According to DFT (PBEsol), the titanium germanide Ti5Ge4 (Pnma, no. 62) has an electrical resistivity at 300 K of 110.0 micro-ohm cm.
According to DFT (PBEsol), AlB2-type manganese diboride (P6/mmm, no. 191) has an electrical resistivity at 300 K of 27.0 micro-ohm cm. As measured, MnB2 (P6/mmm) has a resistivity of 71 μΩ cm (293 K).
At the DFT (PBEsol) level, GdScGe (I4/mmm) shows an electrical resistivity at 300 K of 75.0 micro-ohm cm.
At the DFT (r2SCAN) level, TiTe2 (R-3m) shows an electrical resistivity at 300 K of 91.0 micro-ohm cm. As measured, TiTe2 (P-3m1) has a resistivity of 439 μΩ cm (single crystal, 295 K).
According to DFT (r2SCAN), PtSbS (P213) has an electrical resistivity at 300 K of 75.0 micro-ohm cm.
According to DFT (r2SCAN), the scandium zirconium nitride ScZr2N3 (Immm, no. 71) has an electrical resistivity at 300 K of 13.0 micro-ohm cm.
According to DFT (PBEsol), Co5Al (Cmmm) has an electrical resistivity at 300 K of 10.0 micro-ohm cm.
According to DFT (PBEsol), B2 EuCd has an electrical resistivity at 300 K of 20.0 micro-ohm cm.
At the DFT (r2SCAN) level, Zr5Sn3N (P63/mcm) shows an electrical resistivity at 300 K of 80.0 micro-ohm cm.
At the DFT (r2SCAN) level, SrPd3Ag2 intermetallic (P6/mmm, no. 191) shows an electrical resistivity at 300 K of 11.0 micro-ohm cm.
At the DFT (r2SCAN) level, the calcium iridium germanide Ca3Ir4Ge4 (I-43m, no. 217) shows an electrical resistivity at 300 K of 180.0 micro-ohm cm. In the lab, it shows a resistivity of 400 μΩ cm (polycrystal, 300 K, four-probe).
According to DFT (r2SCAN), Ti2SbP (P63/mmc, no. 194) has an electrical resistivity at 300 K of 31.0 micro-ohm cm.